Simulation summary

At the DFT-PBEsol level, cassiterite (SnO₂) (initial structure: Imma) shows an energy difference ΔE vs. the rutile-type polymorph of -0.04 meV atom⁻¹.
At the PBE+U level, Zn₂Mn₂OF₆ (Fd-3m) shows a heat of formation of -2.4 eV per atom.
According to DFT-r2SCAN, InScN₂ (P4/mmm) has an energy relative to the Amm2 ordering of 14.80 meV atom⁻¹.
At the PBE+rVV10L level, a two-dimensional (2D) nanosheet of Sn₃GeSSe₂Te (keeping the Pb₃GeSSe₂Te lattice) shows a calculated band-gap energy of 1.0 eV.
According to DFT-PBE, Ga₂BAs₃ (P3m1) (+2% isotropic strain within the (0001) plane) has an E_strain of 7.762 meV atom⁻¹ and an average of the two in-plane principal stresses (tension taken as positive) of 2.981 GPa.
According to r2SCAN+SOC, TaYO₄ (P-4m2) has an atomic volume of 11 Å³/atom. As measured, TaYO4 (P2/c) has a volume of 12.25 Å³/atom (diffraction).
According to DFT-PBE, a two-dimensional (2D) nanosheet of Bi₂S₃ has a mean 2D Young's modulus of 66.87 N/m.
At the PET-OMAD-S (machine-learned potential) level, PbNb2O6 (R3) (+1% biaxial strain in the (0001) plane) shows an atomic volume of 14 Å³/atom. In the lab, unstrained PbNb2O6 (R3m) shows a volume of 13.62 Å³/atom (diffraction).
According to DFT-PBEsol, Mo has a second-order elastic constant C44 of 106.3 GPa, a VRH Poisson's ratio of 0.305, a polycrystalline P-wave velocity of 6.559 km/s, a S-wave velocity of the polycrystalline material of 3.472 km/s and a Debye characteristic temperature from elastic data of 465.3 K. Experiment gives it a C44 of 109 GPa (bcc, single crystal), a Poisson's ratio of 0.307, a longitudinal speed of sound of 6.48 km/s, a transverse speed of sound of 3.348 km/s (sample density 10.09 g/cm3) and a Debye temperature of 474 K (from the elastic constants, on a single crystal).
According to DFT-PBEsol, In₂ScYN₄ (Pm) (-1.5% isotropic strain within the (001) plane) has a hole eff. mass (directional harmonic avg.) of 0.610 m₀, an E_strain of 7.564 meV atom⁻¹ and an average of the two in-plane principal stresses (tension taken as positive) of -6.322 GPa.
At the PW91 level, LaFeSi (I41md) (remark: doubtful: it includes the strain energy of another functional's geometry) shows a heat of formation of -0.4 eV per atom.
At the DFT-PBEsol level, fluorite-type LuH2 (Fm-3m) (-1% biaxial strain in the (001) plane) shows a density of states within about 0.2 eV of the Fermi energy of 0.191 states/eV per atom, a ⟨vF⟩ of 7.212 10⁵ m/s, an E_strain of 1.141 meV atom⁻¹ and an average of the two in-plane principal stresses (tension taken as positive) of -1.545 GPa.
At the DFT-PBE level, Cs₂ClBr (P4mm) (-1.5% (001) biaxial strain, out-of-plane dimension fixed) shows an effective mass of electrons of 0.34 m₀.
According to PET-OMat-S (machine-learned potential), NbTaO₅ (Pmn2₁) (-1.5% isotropic strain within the (001) plane) has an atomic volume of 14 Å³/atom.
According to rev-vdW-DF2, TlCl (Cmcm) has an atomic volume of 31 Å³/atom. In experiments on TlCl (Pm-3m), the volume is 29.68 Å³/atom (diffraction).
At the DFT-PBEsol level, rock-salt LiCl (Fm-3m) shows a ρ_calc of 2.169 g/cm3, a mean nearest-neighbor separation of 2.532 Å, a unit cell dimension a of 5.063 Å and a mean bond length between the Cl site and its 6 nearest neighbours of 2.532 Å. When it is measured, the density is 2.068 g/cm³ (rock salt, 295 K, X-ray density) and a = 5.13 Å (rock-salt (B1), 298 K).
At the HSE06@PBE level, a two-dimensional (2D) nanosheet of PbPS₃ shows an ionization potential of 6.5 eV.
At the DFT-PBEsol level, SnSiO₄ (I4₁md) (+1.2% isotropic strain within the (001) plane) shows an atomic volume of 10 Å³/atom.
At the PET-OMAD-S (machine-learned potential) level, Au₇Pd (Cmmm) (-1% [100] uniaxial strain) shows an E_strain of 0.415 meV atom⁻¹ and a uniaxial stress σ (positive in tension) of -0.838 GPa.
At the DFT-PBE level, a two-dimensional (2D) nanosheet of NbSeS (remark: doubtful) shows a work function φ of 5.6 eV.
At the PBE+D3 level, CaCO₃ (Pnma) (+2.4% isotropic strain within the (001) plane) shows an effective mass of electrons of 1.37 m₀.
At the DFT-PBEsol level, MnCd₃As₂I₂ (P3m1) (+2% [1-100] uniaxial strain) shows an atomic volume of 32 Å³/atom.
According to DFT-r2SCAN, Hg4S2SeTe (Pmmm) (remark: doubtful) has a heat of formation of 0.0 eV per atom.
At the DFT-PBE level, SiSn (R-3m) (+2% isotropic strain within the (11-20) plane) shows a lowest zone-centre optic mode frequency (negative when imaginary) of 54.89 cm⁻¹.
At the DFT-r2SCAN level, Fe (I4/mmm) (+2.4% isotropic strain within the (001) plane) shows a density of states within about 0.4 eV of the Fermi energy of 1.167 states/eV per atom, a max. atomic spin moment ms of 2.537 μB, an E_strain of 11.99 meV atom⁻¹ and an average of the two in-plane principal stresses (tension taken as positive) of 6.165 GPa. Measurements on unstrained Fe (γ, Fm-3m) find an ordered moment of 0.7 μB (for Fe, neutron diffraction).
At the GFN1-xTB (tight binding) level, SiC (P3m1) shows an atomic volume of 12 Å³/atom. In experiments on SiC (R3m), the volume is 10.33 Å³/atom (diffraction).
According to DFT-PBE, Sn₃Ge₂ (P4/mbm) (+1% [110] uniaxial strain) has an atomic volume of 25 Å³/atom.
According to DFT (LDA), Sc2InAlN4 (P2/m) (-0.5% biaxial strain in the (001) plane) has an E_strain of 0.940 meV atom⁻¹ and an average of the two in-plane principal stresses (tension taken as positive) of -2.600 GPa.
According to DFT-PBEsol, Mo₆Ti (Fmmm) (-2.4% (010) biaxial strain, out-of-plane dimension fixed) (remark: doubtful) has an E_strain of 34.55 meV atom⁻¹.
According to LAK, PdPt₃Si₄ (Pm) has a density of states within about 0.2 eV of the Fermi energy of 0.238 states/eV per atom.
According to optB88-vdW, Ga₁₀Co₂ScY (Pmmm) has a density of states within about 0.4 eV of the Fermi energy of 0.356 states/eV per atom.
According to DFT-PBE, Co₃FeErB (P6/mmm) has a heat of formation of -0.3 eV per atom.